DFT (r2SCAN) run on SiGe5C4 (space group Cm) finished: atomic volume = 13.3 Å³ per atom
vdW-DF-cx run on PbClI (space group P3m1, no. 156) finished: atomic volume = 36.1 Å³ per atom
MS0 run on Nb6AlGa intermetallic (space group Pm-3, no. 200) finished: atomic volume = 17.1 Å³ per atom
DFT (r2SCAN) run on Cs2NiPdC4N4Br2 (space group I4/mmm) finished: atomic volume = 22.6 Å³ per atom
DFT (PBEsol) run on Zr5Se3S (space group Cm, no. 8) finished: atomic volume = 21.0 Å³ per atom
DFT (PBEsol) run on Ga3AlSb3As (space group Amm2, no. 38) finished: atomic volume = 27.3 Å³ per atom
DFT (r2SCAN) run on UPb2TeO8 (space group P21/c) finished: atomic volume = 14.9 Å³ per atom [experiment: volume = 14.77 Å³/atom (296 K, diffraction)]
DFT (r2SCAN) run on Sn2Ge6Se6TeS (space group Imm2, no. 44) finished: atomic volume = 24.5 Å³ per atom